Simulation summary

GePd4Ti (P-6m2, hexagonal), at 9 GPa; SCAN; electronic DOS in a window of about ±0.2 eV centered on the Fermi energy: 0.648 states/eV per atom
C2Hf3N2Zr (C2/m, monoclinic), -2.4% biaxial strain in the (001) plane; PBE; electronic DOS in a window of about ±0.2 eV centered on the Fermi energy: 0.241 states/eV per atom; mean biaxial stress (tension positive): -14.70 GPa
lanthanum platinum bismuthide (P-6m2, hexagonal), at 2 GPa; WC; electronic DOS in a window of about ±0.2 eV centered on the Fermi energy: 0.533 states/eV per atom; mean carrier speed at the Fermi energy: 3.953 10⁵ m/s
Hf3Ti3C4 (P3m1); WC; electronic DOS in a window of about ±0.2 eV centered on the Fermi energy: 0.396 states/eV per atom
MgS2Sn (P4/mmm, tetragonal); LDA; electronic DOS in a window of about ±0.2 eV centered on the Fermi energy: 0.059 states/eV per atom
Hg3Se2Te (P-3m1, trigonal); WC (remark: doubtful); electronic DOS in a window of about ±0.2 eV centered on the Fermi energy: 0.426 states/eV per atom
titanium(II) sulfide (P4/nmm, tetragonal); r2SCAN; electronic DOS in a window of about ±0.2 eV centered on the Fermi energy: 0.803 states/eV per atom; mean carrier speed at the Fermi energy: 2.995 10⁵ m/s
ZrMo3C2N2 (P-3m1), +3% biaxial strain in the (11-20) plane; LDA; electronic DOS in a window of about ±0.2 eV centered on the Fermi energy: 0.380 states/eV per atom
CuH3Sr (Pm-3m, cubic); PBE; electronic DOS in a window of about ±0.2 eV centered on the Fermi energy: 0.052 states/eV per atom
VNbO4 (Cmmm), +2% biaxial strain in the (010) plane, other dimensions held; PBEsol; electronic DOS in a window of about ±0.2 eV centered on the Fermi energy: 0.585 states/eV per atom; electron spin polarization in an energy window around EF: 84.84 %; largest atomic spin magnetic moment: 1.569 Bohr magnetons; elastic strain energy: 14.79 meV per atom; mean biaxial stress (tension positive): 10.91 GPa
HfTaO4 (P-4m2); revPBE; electronic DOS in a window of about ±0.2 eV centered on the Fermi energy: 0.693 states/eV per atom
As2GaIn2N (Imm2, orthorhombic); PBE; electronic DOS in a window of about ±0.2 eV centered on the Fermi energy: 0.108 states/eV per atom; Hill shear modulus: 31.37 GPa; aggregate Young's modulus Y (VRH): 81.10 GPa
AuBr2In (P3m1, trigonal); PBE (remark: doubtful); electronic DOS in a window of about ±0.2 eV centered on the Fermi energy: 0.080 states/eV per atom
C2TaTi (R-3m, rhombohedral); PBEsol; electronic DOS in a window of about ±0.2 eV centered on the Fermi energy: 0.294 states/eV per atom
FePd2Pt (Pmmm), +1.6% uniaxial strain along [010]; LAK; electronic DOS in a window of about ±0.2 eV centered on the Fermi energy: 0.658 states/eV per atom; mean carrier speed at the Fermi energy: 4.249 10⁵ m/s; electron spin polarization in an energy window around EF: -56.20 %; largest atomic spin magnetic moment: 3.419 Bohr magnetons
Cd2Ge (Fm-3m); r2SCAN; electronic DOS in a window of about ±0.2 eV centered on the Fermi energy: 0.208 states/eV per atom; mean carrier speed at the Fermi energy: 9.616 10⁵ m/s; Hill shear modulus: 14.45 GPa; aggregate Young's modulus Y (VRH): 39.89 GPa; C11: 71.56 GPa; C12: 47.84 GPa
ClLaLuP (R3m, rhombohedral), on the lattice of LuYPCl; PBE; electronic DOS in a window of about ±0.2 eV centered on the Fermi energy: 0.383 states/eV per atom; mean carrier speed at the Fermi energy: 6.034 10⁵ m/s
BaN2 (C2/c); SCAN; electronic DOS in a window of about ±0.2 eV centered on the Fermi energy: 0.486 states/eV per atom
MnCo3 (R-3m); PBE; electronic DOS in a window of about ±0.2 eV centered on the Fermi energy: 1.096 states/eV per atom; mean carrier speed at the Fermi energy: 2.929 10⁵ m/s; electron spin polarization in an energy window around EF: -43.27 %; largest atomic spin magnetic moment: 2.720 Bohr magnetons; vs observed: Co0.75Mn0.25 (alloy, Fm-3m): ordered moment = 0.6 μB (for Co, average moment)
MoN2Nb (Pmm2, orthorhombic), on the lattice of WMoN2; r2SCAN; electronic DOS in a window of about ±0.2 eV centered on the Fermi energy: 0.384 states/eV per atom; mean carrier speed at the Fermi energy: 4.782 10⁵ m/s
InSb (P4/mmm); PBE; electronic DOS in a window of about ±0.2 eV centered on the Fermi energy: 0.500 states/eV per atom; mean carrier speed at the Fermi energy: 9.942 10⁵ m/s
ordered W0.4Mo0.6 (C2/m, monoclinic), +0.75% uniaxial strain along [100]; PBE; electronic DOS in a window of about ±0.2 eV centered on the Fermi energy: 0.545 states/eV per atom
NbZr9 (P-6m2, hexagonal), at 10 GPa; revTPSS; electronic DOS in a window of about ±0.2 eV centered on the Fermi energy: 1.171 states/eV per atom
Se4SnTa (P2/m, monoclinic); revPBE; electronic DOS in a window of about ±0.2 eV centered on the Fermi energy: 0.418 states/eV per atom